{"compound": "BaSb₂Bi", "space_group": "C2/m", "method": "r2SCAN meta-GGA", "mean distance from Sb to its 2 nearest neighbours [Å]": 2.885}
{"compound": "VMo₃", "space_group": "Immm", "method": "HSE06 hybrid DFT", "density of states within about 0.2 eV of the Fermi level [states/eV per atom]": 0.359, "mean Fermi velocity [10⁵ m/s]": 8.277, "shear modulus (Hill average) [GPa]": 118.0, "Young's modulus (Hill average) [GPa]": 309.1, "Poisson's ratio (Hill average)": 0.310, "longitudinal speed of sound in a polycrystal [km/s]": 6.713}
{"compound": "RbFeF6", "space_group": "R-3m", "system": "on the lattice of RbRuF6", "method": "HSE06 hybrid DFT", "mean distance to the nearest neighbour [Å]": 1.917, "mean distance from the Fe site to its 6 nearest neighbours [Å]": 1.744}
{"compound": "Ti3NbNi2", "space_group": "P4/mmm", "method": "DFT (PBEsol)", "Drude plasma energy (mean over directions) [eV]": 4.271, "Drude plasma energy (in the basal plane) [eV]": 4.640, "Drude plasma energy (along c) [eV]": 3.415, "resistivity times mean free path, ρλ (mean over directions) [10⁻¹⁶ Ω m²]": 7.699, "resistivity times mean free path, ρλ (in the basal plane) [10⁻¹⁶ Ω m²]": 6.354, "resistivity times mean free path, ρλ (along c) [10⁻¹⁶ Ω m²]": 13.36}
{"compound": "Cs₂HgSe₂", "space_group": "I4/mmm", "expt.": "Cs2HgSe2 (Pbam): volume 39.83 Å³/atom (100 K, diffraction)", "method": "DFT (PBEsol)", "volume [Å³ per atom]": 46.2}
{"compound": "SrPdAs", "space_group": "Cmcm", "method": "PET-OMAD-S (machine-learned potential)", "highest zone-centre vibration of the computed cell [cm⁻¹]": 232.0}
{"compound": "ZrRu3B", "space_group": "Pm-3m", "system": "on the lattice of TaRu3B", "method": "r2SCAN+rVV10", "density of states within about 0.2 eV of the Fermi level [states/eV per atom]": 0.414}
{"compound": "TaW₂Mo", "space_group": "C2/m", "method": "HISS", "density of states within about 0.2 eV of the Fermi level [states/eV per atom]": 0.279, "mean Fermi velocity [10⁵ m/s]": 8.523}
{"compound": "MgZnO2", "space_group": "P3m1", "system": "+1% biaxial strain in the (0001) plane", "method": "DFT-LDA", "energy relative to the unstrained cell [meV/atom]": 1.122, "mean in-plane stress, positive in tension [GPa]": 1.544}
{"compound": "Ba3Al2WO9", "space_group": "P-3m1", "method": "PET-OMat-S+D3(BJ) (machine-learned potential)", "lowest optical phonon at the zone centre (negative if imaginary) [cm⁻¹]": 98.66}
{"compound": "CrIrAu₂", "space_group": "P4/mmm", "method": "HSE06 hybrid DFT", "net moment [μB per atom]": 0.91}
{"compound": "CdHg₃ZnTe₅", "space_group": "Imm2", "system": "at 2 gigapascals", "method": "vdW-DF3-opt2", "theoretical band gap [eV]": 0.00}
{"compound": "RbCsBr₂", "space_group": "R3̄m", "method": "r2SCAN meta-GGA", "density [g/cm³]": 3.480, "mean distance to the nearest neighbour [Å]": 3.525, "lattice constant a [Å]": 5.024, "lattice constant c [Å]": 24.77, "mean distance from the Cs site to its 6 nearest neighbours [Å]": 3.634}
{"compound": "PtAl", "space_group": "Pnma", "method": "DFT (PBEsol)", "density of states within about 0.4 eV of the Fermi level [states/eV per atom]": 0.306, "highest zone-centre vibration of the computed cell [cm⁻¹]": 322.2}
{"compound": "CsRbLi4Br6", "space_group": "C2/m", "method": "DFT (PBEsol)", "energy of formation [eV per atom]": -1.74}
{"compound": "CsRhSe₂", "space_group": "P3̄m1", "method": "DFT (PBEsol)", "elastic constant C13 [GPa]": 34.21, "elastic constant C33 [GPa]": 98.27, "elastic constant C44 [GPa]": 27.65, "Poisson's ratio (Hill average)": 0.277, "longitudinal speed of sound in a polycrystal [km/s]": 3.905, "transverse speed of sound in a polycrystal [km/s]": 2.169}
{"compound": "Ruddlesden-Popper Ba₂ZrO₄", "system": "at 3 gigapascals", "method": "SOGGA", "lowest optical phonon at the zone centre (negative if imaginary) [cm⁻¹]": 86.39, "mean electronic relative permittivity": 4.635, "long-wavelength refractive index (mean over directions)": 2.153, "birefringence (extraordinary less ordinary index)": 0.043}
{"compound": "ZnCN2", "space_group": "R-3m", "method": "DFT (PBEsol)", "shear modulus (Hill average) [GPa]": 32.69, "Young's modulus (Hill average) [GPa]": 90.11, "elastic constant C11 [GPa]": 157.3, "elastic constant C12 [GPa]": 69.96, "elastic constant C13 [GPa]": 86.40}
{"compound": "MoCuNi2", "space_group": "I-4m2", "method": "r2SCAN+rVV10", "density of states within about 0.2 eV of the Fermi level [states/eV per atom]": 0.936, "mean Fermi velocity [10⁵ m/s]": 2.302}
{"compound": "Al₃NP₂", "space_group": "Imm2", "system": "at 10 gigapascals", "method": "r2SCAN meta-GGA", "lowest optical phonon at the zone centre (negative if imaginary) [cm⁻¹]": 145.0}
{"compound": "TaPd2", "space_group": "Cmcm", "system": "+1.6% biaxial strain in the (001) plane, other dimensions held", "method": "MACE-MPA-0 (machine-learned potential)", "remark": "doubtful; without LO-TO splitting", "top optical phonon [cm⁻¹]": 193}
{"compound": "Zn₃HgSe₄", "space_group": "P4̄3m", "method": "SCAN0", "remark": "doubtful: it includes the strain energy of another functional's geometry", "energy of mixing from ZnSe and HgSe in the F-43m structure [meV/atom]": 11.95}
{"compound": "NiPtCu8", "space_group": "P2/m", "method": "SevenNet-l3i5 (machine-learned potential)", "energy of formation [eV per atom]": -0.04}
{"compound": "Li₈Al", "space_group": "I4/mmm", "method": "DFT (PBEsol)", "volume [Å³ per atom]": 18.4}